Computed values

| Compound | Space group | observed | Theory | Result |
|---|---|---|---|---|
| InZrRh2 | Fm-3m | - | r²SCAN | maximum magnetic moment on an individual atom 0.20 μ_B; magnetic polarization J 0.07 T; magnitude of the spin polarisation P at the Fermi energy 13 %; lowest energy among non-FM spin configurations, referenced to FM 3 meV per magnetic atom |
| TaPt2Zn | P4/mmm | - | r²SCAN | calculated E_gap 0.00 eV |
| RbAlMo2O8 | P-3m1 | - | GGA-PBEsol | calculated direct gap Eg^dir 3.97 eV |
| Zn36Nd6Ba11Na | Imm2 | - | r²SCAN | cell volume per atom 24.9 A^3/atom |
| FeTi4Si3 | I4/mcm | - | r²SCAN | cell volume per atom 14.3 A^3/atom |
| Ir4Os3Th3B2 | R3m | - | r²SCAN | bulk modulus B 234 GPa |
| RbCuSc2Se4 | Cmcm | - | HSE | calculated E_gap 1.48 eV |
| ScCuSn | P63mc | - | r²SCAN | density 6.59 g/cm3; E_hull (compound itself excluded from the hull) 18 meV/atom; E_coh 4.32 eV per atom; DOS at EF 0.15 per eV per atom |
| SnTaTi2 | P4_2/mmc | - | GGA-PBE | formation enthalpy -0.18 eV per atom |
| zircon-type scandium phosphate | - | volume 10.50 Å³/atom (diffraction) | GGA-PBE | cell volume per atom 10.8 A^3/atom |
| Ta2BC | Pmmn | - | r²SCAN | cell volume per atom 11.2 A^3/atom |
| ordered Rb0.5K1.5S | P-4m2 | - | r²SCAN | cell volume per atom 35.4 A^3/atom |
| LuAgNaF5 | Pm | - | r²SCAN | density 6.16 g/cm3; E_coh 4.77 eV per atom |
| Ti2HfN3Cl3 | Aea2 | - | HSE | calculated direct gap Eg^dir 2.02 eV |
| iron(II) titanate | C2/c | - | r2SCAN+U | net magnetic moment μ 0.00 μ_B/atom |
| NaBeAs | P-6m2 | - | HSEsol | formation enthalpy -0.46 eV per atom |
| Pb3Se2Br2 | C2/m | Pb3Se2Br2 (cubic): band gap 1.48 eV, density 7.707 g/cm³ (X-ray density) | HSEsol | calculated direct gap Eg^dir 1.57 eV; calculated band gap including spin-orbit coupling 1.04 eV; density 6.54 g/cm3; E_hull (compound itself excluded from the hull) 27 meV/atom |
| Li2Ni3F12 | R-3 | - | r²SCAN | cell volume per atom 9.9 A^3/atom |
| InAgRb2I6 | P2_1/c | - | r2SCAN+rVV10 | density 4.95 g/cm3; E_hull (compound itself excluded from the hull) 17 meV/atom; E_coh 2.61 eV per atom |
| Re3Se3SBr | P-1 | - | r2SCAN+rVV10 | cell volume per atom 22.3 A^3/atom |
| NaSbBr6 | R-3 | - | diffusion Monte Carlo on cohesion (with LDA's fixed nodes, against r2SCAN+rVV10) | cohesive energy correction ΔE_coh from diffusion quantum Monte Carlo -0.07 eV per atom |
| Sc3CNF2 | R3m | - | r2SCAN+rVV10 | net magnetic moment μ 0.00 μ_B/atom |
| lithium tungstate | Fd-3m | Li2WO4 (R-3): formation enthalpy -1603 kJ/mol | GGA-PBE | formation enthalpy -2.25 eV per atom |
| ScBi2O4Cl | P4/mmm | - | r2SCAN+rVV10 | formation enthalpy -2.21 eV per atom |
| pre-perovskite lead titanate | I4/m | - | r²SCAN | net magnetic moment μ 0.00 μ_B/atom |
| cubic sodium selenoantimonate | - | volume 26.38 Å³/atom (diffraction) | HSEsol | cell volume per atom 25.5 A^3/atom |
| VCo2O4 | I4_1/amd | - | r2SCAN+U | lowest energy among non-FM spin configurations, referenced to FM -25 meV per magnetic atom |
| AuMg2 | Pnma | volume 19.01 Å³/atom (diffraction) | GGA-PBE | cell volume per atom 19.5 A^3/atom |
| SnRb4Cl6 | R-3c | - | r2SCAN+rVV10 | formation enthalpy -2.01 eV per atom |
| Al2Mg6B6O5 | R-3m | - | GGA-PBE | formation enthalpy -1.35 eV per atom |
| copper thiochromite | P2_1/m | CuCr2S4 (Fd-3m): saturation moment per atom 0.6571 μB (polycrystal, 4.2 K, pendulum magnetometer) | GGA-PBE | maximum magnetic moment on an individual atom 2.49 μ_B; magnetic polarization J 0.50 T; magnitude of the spin polarisation P at the Fermi energy 97 %; lowest energy among non-FM spin configurations, referenced to FM 19 meV per magnetic atom |
| cubic barium zirconate | - | shear modulus 103 GPa, Young's modulus 243 GPa | r²SCAN | shear elastic modulus 100.6 GPa; Young's modulus 250 GPa |